Simulation summary

[DFT-HSE06] AgBiP2Se6 in #149: calculated energy gap = 2.2 eV; vs lab value: AgBiP2Se6 (R-3): band gap = 1.44 eV (single crystal, optical transmission)